Simulation summary

Formula, Symmetry, Case, Method, Result, observed
Ga3AlP4, Amm2, at 1.5 GPa, PBEsol, lattice constant a 3.830 Å; lattice constant b 7.659 Å; lattice constant c 10.82 Å; density 3.766 g/cm³; mean distance to the nearest neighbour 2.343 Å; shortest distance from P to its first shell of neighbours 2.342 Å, -
C16 Zr2Ni, -, -, PBE, lattice constant a 6.499 Å; lattice constant c 5.235 Å; density 7.243 g/cm³; mean distance to the nearest neighbour 2.714 Å; shortest distance from Zr to its first shell of neighbours 2.762 Å; longest distance from Zr to its first shell of neighbours 3.440 Å, "a = 6.47, c = 5.24 Å (CuAl2 type, X-ray diffraction), density 7.234 g/cm³ (single crystal, 293 K)"
K4Cl3Br, R-3m, +3% biaxial strain in the (0001) plane, PBEsol, lattice constant a 4.600 Å; lattice constant c 42.40 Å; density 2.197 g/cm³; mean distance to the nearest neighbour 3.178 Å; shortest distance from K to its first shell of neighbours 3.164 Å; longest distance from K to its first shell of neighbours 3.266 Å, -
SiGe, Pmma, -, PBE, lattice constant a 3.956 Å; lattice constant b 3.962 Å; lattice constant c 5.597 Å; density 3.812 g/cm³; mean distance to the nearest neighbour 2.405 Å; shortest distance from Si to its first shell of neighbours 2.385 Å, -
CoNiCuAl3, Amm2, -, r²SCAN, lattice constant a 2.846 Å; lattice constant b 4.083 Å; lattice constant c 12.31 Å; density 6.087 g/cm³; mean distance to the nearest neighbour 2.464 Å, -
Cs2SnI6 double perovskite, -, -2.25% uniaxial strain along [111], PBE, lattice constant a 12.01 Å; density 4.401 g/cm³; mean distance to the nearest neighbour 3.194 Å; shortest distance from I to its first shell of neighbours 2.909 Å; longest distance from I to its first shell of neighbours 2.909 Å; mean transverse strain 0.595 %, "unstrained Cs2SnI6 (Fm-3m): a = 11.534 Å (10 K, time-of-flight neutron powder diffraction)"
MnFePtNi9, P3m1, -, PBEsol, lattice constant a 5.004 Å; lattice constant c 6.130 Å; density 10.42 g/cm³; mean distance to the nearest neighbour 2.464 Å; shortest distance from Ni to its first shell of neighbours 2.436 Å; longest distance from Ni to its first shell of neighbours 2.542 Å, -
Sn2Si2CGe3, R3m, -2% biaxial strain in the (0001) plane, PBEsol, lattice constant a 3.832 Å; lattice constant c 39.24 Å; density 5.226 g/cm³; mean distance to the nearest neighbour 2.280 Å; shortest distance from Ge to its first shell of neighbours 2.362 Å; longest distance from Ge to its first shell of neighbours 2.627 Å, -
Au6GaAlH12, R-3m, at 2 GPa, rev-vdW-DF2, lattice constant a 6.516 Å; lattice constant c 20.50 Å; density 8.530 g/cm³; mean distance to the nearest neighbour 1.854 Å; shortest distance from Ga to its first shell of neighbours 2.358 Å; longest distance from Ga to its first shell of neighbours 2.522 Å, -
NaYAsBr, R3m, at 8 GPa, LDA, lattice constant a 3.974 Å; lattice constant c 18.89 Å; density 5.145 g/cm³; mean distance to the nearest neighbour 2.719 Å; shortest distance from Na to its first shell of neighbours 2.731 Å; longest distance from Na to its first shell of neighbours 2.830 Å, -
CaAgGaSb2, P3m1, -, PBEsol, lattice constant a 4.520 Å; lattice constant c 7.363 Å; density 5.878 g/cm³; mean distance to the nearest neighbour 2.796 Å; shortest distance from Ca to its first shell of neighbours 3.097 Å; longest distance from Ca to its first shell of neighbours 3.989 Å, -
MnWF6, R-3, -0.8% biaxial strain in the (0001) plane, PBE, lattice constant a 5.599 Å; lattice constant c 14.38 Å; density 4.500 g/cm³; mean distance to the nearest neighbour 2.004 Å; shortest distance from F to its first shell of neighbours 1.987 Å; longest distance from F to its first shell of neighbours 2.121 Å, -
Mn2FeO3, P2/m, -2.25% biaxial strain in the (001) plane, PBE, lattice constant a 5.252 Å; lattice constant b 3.035 Å; lattice constant c 7.747 Å; density 5.747 g/cm³; mean distance to the nearest neighbour 2.160 Å; shortest distance from Mn to its first shell of neighbours 2.136 Å, -
BaSrGa8, C2/m, -, PBE, lattice constant a 11.75 Å; lattice constant b 4.638 Å; lattice constant c 9.030 Å; density 5.719 g/cm³; mean distance to the nearest neighbour 2.800 Å; β of the conventional cell 112.5 °, -
LaAl3C3, P63/mmc, at 3 GPa, PBEsol, lattice constant a 3.449 Å; lattice constant c 17.72 Å; density 4.654 g/cm³; mean distance to the nearest neighbour 2.118 Å; shortest distance from C to its first shell of neighbours 1.988 Å; longest distance from C to its first shell of neighbours 2.099 Å, -
Ba2TiNbS6, P-3m1, -0.8% uniaxial strain along [1-100], PBEsol, lattice constant a 6.704 Å; lattice constant c 5.689 Å; density 4.533 g/cm³; mean distance to the nearest neighbour 2.615 Å; shortest distance from Ba to its first shell of neighbours 3.350 Å; longest distance from Ba to its first shell of neighbours 3.434 Å, -